DFT results

vacancy-ordered double perovskite Cs₂SnBr₆ [Fm-3m] by r2SCAN → density 4.330 g/cm³, mean distance to the nearest neighbour 2.909 Å, lattice constant a 10.98 Å, mean distance from the Br site to its first shell of neighbours 2.630 Å [experiment: a = 10.79 Å (J1_1 (K2PtCl6 type), diffraction)]
AuCu3-type LuGa₃, uniaxially strained by +3% along [111] by BLYP → calculated band gap 0.0 eV [experiment: unstrained LuGa3 (Pm-3m): band gap = 0 eV (a metal, no gap)]
tetragonal TaVO₄ [P-42₁m], magnetic moments reversed on every other (100) plane by LDA → magnetic moment 0.0 μB/atom
monoclinic ordered Cd₀.₇₅Hg₀.₂₅Te [Cm], biaxially strained by -1.5% in the (010) plane, cell otherwise fixed by HSE06@PBE → calculated smallest direct gap 1.099 eV [experiment: Cd0.75Hg0.25Te (alloy, F-43m): optical gap = 1.03 eV (film, electrodeposited, annealed at 300 C, optical absorption)]
rhombohedral Co₃NiSi₄ [R3], +0.75% biaxial strain parallel to (0001) by PBEsol → density of states within about 0.2 eV of the Fermi level 0.389 states/eV per atom, energy relative to the unstrained cell 1.559 meV/atom, mean in-plane stress, positive in tension 3.168 GPa
tetragonal Zr₂HfC₃ [I4/mmm], lattice fixed to that of Zr₂TaC₃ by WC → density of states within about 0.2 eV of the Fermi level 0.140 states/eV per atom
CaMnO3 [Pnma] by LDA (remark: not the ground state) → density 4.809 g/cm³, mean distance to the nearest neighbour 1.955 Å, lattice constant a 5.223 Å, lattice constant b 7.325 Å, lattice constant c 5.163 Å, shortest distance from Mn to another atom 1.871 Å [experiment: a = 5.282, b = 7.457, c = 5.267 Å (orthorhombic perovskite, powder, Pnma setting, X-ray diffraction refinement, on the paper's own axes)]
trigonal ordered TiS₀.₅Se₁.₅ [P3m1], lattice fixed to that of Mo₂SSe₃ by LDA (VWN) → density of states within about 0.2 eV of the Fermi level 0.420 states/eV per atom
trigonal Hf₂ZrNb₃N₆ [P3m1] by MACE-MPA-0 (machine-learned potential) → shear modulus (Hill average) 100.7 GPa, Young's modulus (Hill average) 270.3 GPa, elastic constant C11 407.7 GPa, elastic constant C12 198.6 GPa, elastic constant C13 241.6 GPa, elastic constant C33 379.6 GPa
orthorhombic PdSn₄ [Ccce], -2.25% biaxial strain parallel to (100) by r2SCAN+rVV10 → density of states within about 0.2 eV of the Fermi level 0.330 states/eV per atom
tetragonal ZrVTe₈ [P422] by PBEsol → density 6.775 g/cm³, mean distance to the nearest neighbour 2.827 Å, lattice constant a 6.432 Å, lattice constant c 6.891 Å, mean distance from the V site to its 8 nearest neighbours 2.815 Å
InS [C2/m], +3% biaxial strain in the (010) plane, other dimensions held by CHGNet 0.3.0+D3(BJ) (machine-learned potential) (remark: doubtful: it relaxed to a cell whose proportions differ from the given one's by over 8%) → lowest optical phonon at the zone centre (negative if imaginary) 25.22 cm⁻¹
In6GaAs7 [R3m] by PBEsol → volume 27 Å³/atom
beta-SiC, +3.6% [001]/[110] shear strain by r2SCAN (remark: doubtful) → electron effective mass 0.29 m_e [experiment: unstrained SiC (zincblende, F-43m): electron mass = 0.31 m_e]
trigonal PTaC₂ [P3m1] by LDA → density of states within about 0.4 eV of the Fermi level 0.210 states/eV per atom
TaWSe4 [Pmmn], +1% uniaxial strain along [001] by PBE+D3(BJ) → volume 21 Å³/atom
In2Ga2Al3Sb7 [I-4m2] by PBE0 → calculated smallest direct gap 1.645 eV
orthorhombic ScPb₂NbO₆ [Amm2] by WC → calculated smallest direct gap 2.633 eV [experiment: ScPb2NbO6 (alloy, Pm-3m): band gap = 3.2 eV (optical absorption edge)]
orthorhombic CaCuOTe [Pmmm] by PBE → formation energy -0.7 eV/atom
hexagonal YFeO₃ [P6₃/mmc], +1.5% biaxial strain parallel to (0001) by LDA (remark: not the ground state; doubtful) → energy relative to the unstrained cell 1.148 meV/atom, mean in-plane stress, positive in tension 1.388 GPa
trigonal ordered Si₀.₅Ge₀.₅ [P3m1], pressure: 1 GPa by PBE → hole mass (harmonic mean over directions) 0.130 m_e
hexagonal InNbC₂ [P6₃mc], -3% biaxial strain parallel to (0001) by GLLB-SC (remark: doubtful) → electron effective mass 0.40 m_e
trigonal ordered HfS₀.₅Se₀.₅Te [P3m1] by r2SCAN+rVV10 (remark: doubtful: it includes the strain energy of another functional's geometry) → formation energy -1.1 eV/atom
monoclinic ordered GaP₀.₅As₀.₅ [Cm] by PBE → volume 22 Å³/atom
In3GaAsSb3 [Pmm2], +3.6% shear strain between [100] and [010] by PBE → calculated band gap 0.0 eV
rock-salt TiN [Fm-3m], +2.25% biaxial strain in the (001) plane by PBE → density 5.179 g/cm³, mean distance to the nearest neighbour 2.104 Å, shortest distance from N to its first shell of neighbours 2.104 Å, longest distance from N to its first shell of neighbours 2.171 Å, strain normal to the (001) plane -0.949 % [experiment: unstrained TiN (cubic (fcc), Fm-3m): density = 5.4 g/cm³]
rhombohedral MgSiN₂ [R3m], +3% biaxial strain parallel to (0001) by AM05 (remark: doubtful) → hole mass (harmonic mean over directions) 0.811 m_e
monoclinic ordered Hf₀.₂₅Ti₀.₇₅Si [Pm], uniaxially strained by -1.2% along [001] by PBEsol → lattice constant a 5.045 Å, lattice constant b 3.670 Å, lattice constant c 6.488 Å, density 6.005 g/cm³, mean distance to the nearest neighbour 2.492 Å, shortest distance from Si to its first shell of neighbours 2.398 Å
face-centered cubic Pt by PBE → elastic constant C44 62.29 GPa, Poisson's ratio (Hill average) 0.400, longitudinal speed of sound in a polycrystal 3.958 km/s, transverse speed of sound in a polycrystal 1.617 km/s, elastic Debye temperature 218.2 K [experiment: C44 = 76.5 GPa (fcc), Poisson's ratio = 0.39, longitudinal speed of sound = 3.96 km/s (298 K), transverse speed of sound = 1.67 km/s (298 K), Debye temperature = 230 K (approximate value)]
CdZnO2 [Cm], P1 order with 54% unlike pairs by PBEsol → energy relative to the Cm order with 58% unlike pairs 5.684 meV/atom
sulvanite-type Cu₃TaSe₄ [P-43m], uniaxially strained by +2.4% along [111] by PBEsol → volume 22 Å³/atom
tetragonal ordered CdS₀.₆Se₀.₄ [I-4m2] by PBEsol → volume 26 Å³/atom